Calculated properties

* PtSnMoS$_6$ in #156, on the lattice of PtSnMoSe6: MS-PBEl calculated electronic band gap 0.00 eV
* Ca2SiTe4 in P21/m: TM calculated electronic band gap 0.72 eV
* MgCdHg$_2$Te$_4$ in #25: HSE06 calculated electronic band gap 1.02 eV
* HfZrSnS$_3$Se$_3$ in #8: PBE0 calculated electronic band gap 1.70 eV
* NiCo3Si8 in Cmmm, -2.4% biaxial strain in the (001) plane: r2SCAN calculated electronic band gap 0.00 eV
* SrCuS$_2$ in #123: TPSS calculated electronic band gap 0.00 eV
* ZrVPt$_2$Se$_8$ in #10: r²SCAN+rVV10 calculated electronic band gap 0.00 eV
* Be2Hg3SSe4 in R3m: HSE06 calculated electronic band gap 0.73 eV
* Ti3WCo2Ge3 in Amm2: HISS calculated electronic band gap 0.00 eV
* Mn$_2$SeTe in #59: PBEsol+DMFT (remark: not the ground state) calculated electronic band gap 0.38 eV; vs measured: Mn2SeTe (alloy, P63mc): band gap = 2.7 eV (film, UV-visible optical transmission)
* LaGa$_2$ in #191, -3.6% biaxial strain in the (11-20) plane, other dimensions held: r2SCAN calculated electronic band gap 0.00 eV; vs measured: unstrained LaGa2 (P6/mmm): band gap = 0 eV (a metal, no gap)
* Ti$_4$CdC$_2$As in #187, on the lattice of Hf4CdC2As: r2SCAN calculated electronic band gap 0.00 eV
* Rb$_2$TeCl$_4$Br$_2$ in #139, +1.6% uniaxial strain along [110]: GLLB-SC calculated electronic band gap 3.63 eV
* InGaB$_2$As$_4$ in #1, +1.5% biaxial strain in the (001) plane: GW (G0W0@HSE06) calculated electronic band gap 0.66 eV
* Cs2K2Zn4Sb3P in Cm, +2.4% uniaxial strain along [001]: HSE06 calculated electronic band gap 0.62 eV
* Ba$_2$CuAgSb$_2$ in #187, +2% uniaxial strain along [11-20]: B3PW91 calculated electronic band gap 0.78 eV